{"compound": "Nb5Ga13", "space_group": "Cmmm", "method": "PBE", "remark": "doubtful", "shortest Ga–neighbor distance in the first coordination shell [angstrom]": 2.627}
{"compound": "Y2O3 (yttrium oxide)", "space_group": "P42/mcm", "experimental value": "Y2O3 (Ia-3): volume = 14.87 Å³/atom (diffraction)", "method": "MACE-MPA-0 (machine-learned potential)", "volume per atom [Å3/atom]": 16.4}
{"compound": "ZrW2Mo", "space_group": "P2/m", "method": "LDA", "density of states within about 0.2 eV of the Fermi energy [states/eV per atom]": 0.771, "mean magnitude of the group velocity on the Fermi surface [10⁵ m/s]": 5.047}
{"compound": "InGaSe2", "space_group": "R3m", "method": "HSE06@PBE", "remark": "doubtful: the step to a band edge, which was taken from another method's bands, may not hold here", "calculated band gap [eV]": 0.74}
{"compound": "In5Al3P7As", "space_group": "Cm", "system": "+3% biaxial strain in the (001) plane", "method": "PBEsol", "volume per atom [Å3/atom]": 24.3}
{"compound": "L12 Fe3Ge", "method": "r²SCAN", "Debye temperature (elastic) [K]": 432.4}
{"compound": "CsNaSe", "space_group": "F-43m", "method": "r²SCAN", "crystal density [g/cc]": 3.195, "⟨dNN⟩ [angstrom]": 3.410, "a-axis length [angstrom]": 7.874, "mean distance between the cesium site and the 4 closest atoms [angstrom]": 3.410}
{"compound": "NiFe", "space_group": "R-3m", "system": "+0.5% biaxial strain in the (0001) plane", "method": "SevenNet-0 (machine-learned potential)", "total energy per atom referenced to zero strain [meV/atom]": 0.604, "direction-averaged in-plane stress σip (positive for tension) [GPa]": 1.680}